First-principles data

| crystal | symmetry | system | functional | remark | result | experiment |
|---|---|---|---|---|---|---|
| In₂SiO₅ | #62 | - | SevenNet-0 (machine-learned potential) | - | cell volume per atom 13.9 Å³ per atom | - |
| MgBeSe₂ | #186 | - | PBE | without LO-TO splitting | highest optical phonon frequency at Γ 534 cm-1 | - |
| B31 NiSi | - | at 15 GPa | PBEsol | without LO-TO splitting | highest optical phonon frequency at Γ 446 cm-1 | NiSi (Pnma): highest zone-centre phonon 398 cm⁻¹ (film, Raman scattering at room temperature) |
| HfWMo₂N₄ | #156 | at 2.5 GPa | r²SCAN | - | change in cell volume -0.732 % | - |
| Sn₃GeO₄ | #8 | - | r2SCAN+rVV10 | - | calculated band gap Eg 1.63 eV | - |
| AgCu₂Al | #216 | - | PET-MAD-S 1.6 (machine-learned potential) | - | formation energy from the elements -0.05 eV per atom | - |
| wurtzite CdSe | P63mc | - | PBEsol | - | bulk modulus K 53 GPa | bulk modulus 53 GPa |
| Na₃LiBrCl₃ | #46 | - | PBE | - | formation energy from the elements -1.73 eV per atom | - |
| Sn₃Si | #115 | +1.6% uniaxial strain along [110], other dimensions held | MS2 | - | total energy per atom referenced to zero strain 1.877 meV per atom; applied uniaxial stress (σ > 0 for tension) 1.240 GPa | - |
| Hg₆SeTe₅ | #156 | +2.4% shear strain between [1-100] and [0001] | LDA | - | total energy per atom referenced to zero strain 0.731 meV per atom; shearing stress (τ) 0.296 GPa | - |
| cubic perovskite PbTiO₃ | - | - | PBEsol | - | cell volume per atom 12.1 Å³ per atom | PbTiO3 (P4mm): volume 12.68 Å³/atom (298 K, diffraction) |
| InBP₂ | #160 | - | LDA | - | density of electronic states g(E) within roughly 0.2 eV on either side of the Fermi level 0.104 states/eV per atom | - |
| PbMg₃S₂Se₂ | #65 | - | RPBE | - | cell volume per atom 22.5 Å³ per atom | - |
| PtWSe₄ | #10 | - | LDA | - | density of electronic states g(E) within roughly 0.2 eV on either side of the Fermi level 0.550 states/eV per atom | - |
| Sr2HfZrO6 | Pmma | - | MACE-MPA-0 (machine-learned potential) | - | highest Γ-point phonon frequency of the simulation cell 762.9 cm-1; energy relative to the C2/m ordering 0.544 meV per atom | - |
| TiV₃O₈ | #10 | +1% biaxial strain in the (001) plane, other dimensions held | LDA | - | magnetization M 0.25 Bohr magnetons per atom | - |